{"compound": "C8H9IN2O3", "space_group": "P-1", "method": "HSE06+D3", "remark": "doubtful", "hole mass (harmonic mean over directions) [m_e]": 4.187}
{"compound": "La2Pd4CuGa3", "space_group": "P-4m2, tetragonal", "method": "r2SCAN", "formation energy [eV per atom]": -0.8}
{"compound": "arsenic(II) sulfide", "space_group": "C2/c, monoclinic", "experimental value": "formation enthalpy -134.7 kJ/mol for As4S4 (298.15 K, fluorine bomb calorimetry)", "method": "r2SCAN+rVV10", "remark": "doubtful: it includes the strain energy of another functional's geometry", "formation energy [eV per atom]": -0.2}
{"compound": "BaPbAl4O8", "space_group": "Pm, monoclinic", "method": "LAK", "remark": "doubtful: it includes the strain energy of another functional's geometry", "formation energy [eV per atom]": -3.1}